(301)-oriented CrAu4 surface [I4/m]; r²SCAN+rVV10; workfunction: 4.76 eV
(131)-oriented U2Tc surface [Cmmm]; r²SCAN+rVV10; specific surface energy: 2.03 J m⁻²
(131)-oriented ScCoSi3 surface [Cmmm]; r²SCAN (remark: on (131), O next to Sc, H to Co and Sc); energy barrier for H2O dissociation from the molecularly adsorbed state (r²SCAN): 0.43 eV; E_TS for H2O dissociation in r2SCAN: -0.39 eV
Ag3AuGa20S32 [I-42m]; HSE06; formation energy: -0.73 eV/atom
NaTc12Br25 [P-1], interstitial H (H_i); r²SCAN+rVV10, against HSE06's band edges; deepest defect energy level (above the VBM or below the CBM, whichever is closer): 0.33 eV; position of the defect's donor level below E_CBM: 0.33 eV; acceptor level above the VBM: 1.56 eV; ΔE_form(H_i, q = +1) at the VBM: -0.06 eV
Ag16Ge7RuO24 [P1]; r²SCAN; bulk modulus K: 84 GPa
(101)-oriented TiBi2 surface [I4/mcm]; r²SCAN; specific surface energy: 0.71 J m⁻²
(011)-oriented Pd4GaSi surface [Pmc2_1]; r²SCAN; specific surface energy: 1.60 J m⁻²
BiMgO3 [R3]; HSE06; computed E_gap: 1.96 eV
CdSb2 [I4_122], interstitial H (H_i); a hydrogen-like model (on r²SCAN+rVV10's band mass) (remark: a hydrogen-like estimate); deepest defect energy level (above the VBM or below the CBM, whichever is closer): 0.00 eV; position of the defect's donor level below E_CBM: 0.00 eV
Fe5SiB2 [I4/mcm], species: O2; r²SCAN; energy released on O2 uptake: 8.57 eV per molecule; relative mass taken up as O2 in the first step: 4.9 %
M'-LuTaO4 [P2/c], ion: Cu, by: interstitial, directions: 1; r²SCAN (on a learned potential's structures, which DFT didn't relax again where its forces were small, with any size correction from that potential's own relaxations); interstitial Cu migration barrier along the lowest-energy path: 0.666 eV
Zr48BO23 [P-31m], no spin; r²SCAN; mass density: 6.86 g/cm³; cohesive energy (E_coh): 6.70 eV/atom; electronic DOS g(E_F): 0.394 per eV per atom
Zr7TcO16 [P1]; r²SCAN; net magnetic moment μ: 0.00 μ_B/atom
(11-20)-oriented ScAsO3 surface [R3m]; r²SCAN; specific surface energy: 1.05 J m⁻²
ordered Mg0.5Hg0.5Se [Pmn2_1]; r²SCAN+rVV10; bulk modulus K: 51 GPa
(100)-oriented Fe3Ni4Ga surface [I4/mmm]; r²SCAN; workfunction: 4.31 eV
Cs2HoF5 [Pnma]; r²SCAN+rVV10; mass density: 5.59 g/cm³; formation energy with respect to competing phases: -17 meV per atom
ZnN2H4Te [P1]; r²SCAN+rVV10; mass density: 3.66 g/cm³; cohesive energy (E_coh): 3.14 eV/atom
Ta2NiS6 [C2/m]; r²SCAN+rVV10; formation energy: -0.98 eV/atom
GdN [Fm-3m]; r²SCAN+rVV10; elongation of the equilibrium morphology: 1; flatness of the Wulff construction: 1; largest {hkl} Wulff area fraction: 100 %; mean surface energy of the equilibrium morphology: 1.233 J m⁻²; ΔE_f (5 nm particle): -1.688 eV/atom; sphericity Ψ of the equilibrium particle shape: 0.81
Mg2Ga2O5 [Ima2]; r²SCAN+rVV10; formation energy: -2.43 eV/atom
BiF3 [Pnma], no spin; r²SCAN; formation energy: -2.61 eV/atom; vs expt.: BiF3 (Pnma): formation enthalpy -899.6 kJ/mol (solution calorimetry)
Zr15PoO32 [P1]; r²SCAN; net magnetic moment μ: 0.00 μ_B/atom
α-GeSe [Pnma]; r²SCAN+D4; bulk modulus K: 26 GPa; vs expt.: bulk modulus 37.9 GPa
Pd4Au3In [I4/mmm]; r²SCAN; V/N: 16.4 Å^3/atom
(0001)-oriented MgAg12Zn6 surface [R-3]; r²SCAN; specific surface energy: 0.91 J m⁻²
Ti3IrN [Cmcm]; PBEsol; bulk modulus K: 221 GPa
(001)-oriented TeSe2O6 surface [P2_1/c]; HSE06, as a correction to r²SCAN+rVV10 (remark: the crystal distorts in a learned potential); ionisation potential at the HSE06 level: 6.33 eV; electron affinity χ of the lowest-energy surface calculated with HSE06: 3.58 eV
(010)-oriented Cu2CdGeSe3S surface [Cm]; r²SCAN (remark: on (010), next to Cu); energy barrier for CH4 dissociation from the molecularly adsorbed state (r²SCAN): 1.72 eV; dissociative adsorption barrier of gas-phase CH4 (r2SCAN): 1.571 eV; E_TS for CH4 dissociation in r2SCAN: 1.57 eV
SrCd2P2 [P-3m1], neutral vacancy on the Cd sublattice (V_Cd), Cd-rich; r²SCAN; ΔE_f: 2.06 eV
YNiSi2 [Cmcm], (131) surface, no spin; r²SCAN; specific surface energy: 1.43 J m⁻²